DFT results

DD-r2SCANH with spin-orbit coupling run on LiBaSrBiSe [P6₃mc] finished: calculated Eg = 1.10 eV
hybrid DFT (HSE06) run on Li2Ag2Zn2GeSiO8 [P-4] finished: calculated Eg = 2.60 eV
r2SCAN+rVV10 run on Cs₂CuVTe₄ [Fddd] finished: calculated Eg = 0.86 eV
hybrid DFT (HSE06) run on HgVO₃ [P-1] finished: calculated Eg = 3.00 eV
hybrid DFT (HSE06) run on Ba₉Bi₂Te₆ [Cmcm] finished: calculated Eg = 1.23 eV
an optimally tuned hybrid with spin-orbit coupling run on TaIrSn [F-43m] finished: calculated Eg = 1.31 eV; vs measured: optical gap = 2.4 eV (diffuse reflectance)
hybrid DFT (HSE06) run on GaTe [Cmc2₁] finished: calculated Eg = 1.92 eV; vs measured: GaTe (layered, C2/m): band gap = 1.8 eV (0 K)
hybrid DFT (HSE06) run on Be₄Te₃Se [I-42m] finished: calculated Eg = 2.76 eV